As measured, YC2 (I4/mmm) has a volume of 13.95 Å³/atom (diffraction). According to DFT (PBEsol), YC2 [Fmmm] has an atomic volume of 13.5 Å^3/atom.

According to hybrid DFT (HSE06), SrNiAuCd [R3m] has an atomic volume of 23.8 Å^3/atom.

At the GFN1-xTB (tight binding) level, ordered In0.25Al0.75P [Pmm2] shows an atomic volume of 22.7 Å^3/atom.

At the PET-OMat-S (machine-learned potential) level, Ca3YAl8 [P3m1] shows an atomic volume of 21.2 Å^3/atom.

At the MACE-MPA-0+D3(BJ) (machine-learned potential) level, RhAsS [Pmn2_1] shows an atomic volume of 16.8 Å^3/atom.

At the WC level, ScHf2B6 [P6/mmm] shows an atomic volume of 9.8 Å^3/atom.

At the revTPSS level, ordered AlP0.75As0.25 [P-4m2] ([100] axis strained uniaxially by -1.6%) shows an atomic volume of 21.0 Å^3/atom.

According to DFT (PBEsol), Si3C [P-3m1] has an atomic volume of 14.5 Å^3/atom.